Simulation summary

With r2SCAN, we obtain for IrPt2B2 [P63/mmc] an E_form of -0.2 eV per atom.
With r2SCAN+rVV10, we obtain for Li2AuBi [F-43m] a computed band-gap energy of 0.0 eV.
With r2SCAN, we obtain for Ti3NiSi8 [P4/mmm] an E_form of -0.4 eV per atom.
Calculations on thallium cadmium triiodide [Pnma] with HSE06 yield a computed band-gap energy of 2.8 eV.
With r2SCAN+rVV10, we obtain for KGd2CuSe4 [Cmcm] a largest site-resolved magnetic moment of 6.98 Bohr magnetons, a net magnetization of 0.00 T and a magnetic energy difference ΔE = E_other − E_FM (lowest-energy other order) of -4 meV per magnetic atom.
Calculations on CsRbK4O3 [Ama2] with r2SCAN yield an E_form of -1.1 eV per atom.
Calculations on ZrSnS3 [Pnma] (gap: HSE06, wavelength: 589, thickness: 500) with an independent-particle absorption spectrum (r2SCAN+rVV10, shifted to HSE06's gap) yield a computed offset of the absorption edge above E_g of 0.33 eV, a n at 589 nm of 3.45 and a birefringence Δn at 589 nm of 0.090.
Calculations on RbCa2InBr6 [Amm2] with r2SCAN+rVV10 yield a density of 3.91 g/cm3, a formation energy with respect to competing phases of 0 meV atom⁻¹ and an energy of cohesion of 3.63 eV per atom.
With r2SCAN+rVV10, we obtain for TlBiO2 [P2/c] a modulus of elasticity in shear of 16 GPa and a Young's modulus (Y) of 40 GPa.
Calculations on CsLa2CuSe4 [Cmcm] with HSE06 yield a computed band-gap energy of 1.8 eV.
With r2SCAN, we obtain for RbV2HSe2 [P4/mmm] a density of 4.77 g/cm3 and an energy of cohesion of 3.92 eV per atom.
With r2SCAN, we obtain for Na3Mn4Sb4 [I4mm] a largest site-resolved magnetic moment of 4.09 Bohr magnetons, a net magnetization of 0.00 T, an abs((N_↑ − N_↓)/(N_↑ + N_↓)) at E_F of 0.0 % and a magnetic energy difference ΔE = E_other − E_FM (lowest-energy other order) of -195.3 meV per magnetic atom.
Calculations on rutile-type iron dioxide with r2SCAN yield a density of 4.89 g/cm3 and a formation energy with respect to competing phases of 0 meV atom⁻¹.
Calculations on ThIrPtSi2 [P4/nmm] with r2SCAN yield a cell volume per atom of 18 A^3/atom.
With r2SCAN+D4 with independent particles and HSE06's gap, at 589 nm, we obtain for HfONH [Pnma] (gap: HSE06, wavelength: 589, thickness: 500) a n at 589 nm (for ħω < direct E_g) of 2.25 and a double refraction at 589 nm (if that is longer than the direct-gap wavelength) of 0.077.
With PBE, we obtain for trirutile-type magnesium tantalate a density of 7.60 g/cm3, a formation energy with respect to competing phases of -31 meV atom⁻¹ and an energy of cohesion of 6.92 eV per atom.
With HSE06+D3, we obtain for Mg2P2Se6 [R-3] a computed band-gap energy of 3.0 eV.
Calculations on Li2Ta2N3 [P63/mmc] with r2SCAN yield a density of 10.33 g/cm3, a formation energy with respect to competing phases of 102 meV atom⁻¹, an energy of cohesion of 5.87 eV per atom and an electronic density of states at the Fermi level N(E_F) of 0.32 per eV per atom.
Calculations on Pb2HfTiO6 [P4mm] with r2SCANh yield a computed lowest direct bandgap of 3.23 eV, a density of 9.14 g/cm3 and a formation energy with respect to competing phases of 34 meV atom⁻¹.
With r2SCAN+rVV10, we obtain for AlSCl [Iba2] an E_form of -1.5 eV per atom.
Calculations on NaSi2N3 [Cmc21] with HSE06 yield a cell volume per atom of 11 A^3/atom. In experiments on NaSi2N3 (Cmc21), the volume is 10.59 Å³/atom (293 K, diffraction).
With r2SCANh, we obtain for olivine-type calcium thiosilicate a magnetic moment per atom of 0.0 μB/atom.
Calculations on MgCoO2 [R-3m] with r2SCAN+U yield a magnetic moment per atom of 0.0 μB/atom.
With optB86b-vdW, we obtain for Na4PdS3 [Immm] an E_form of -0.9 eV per atom.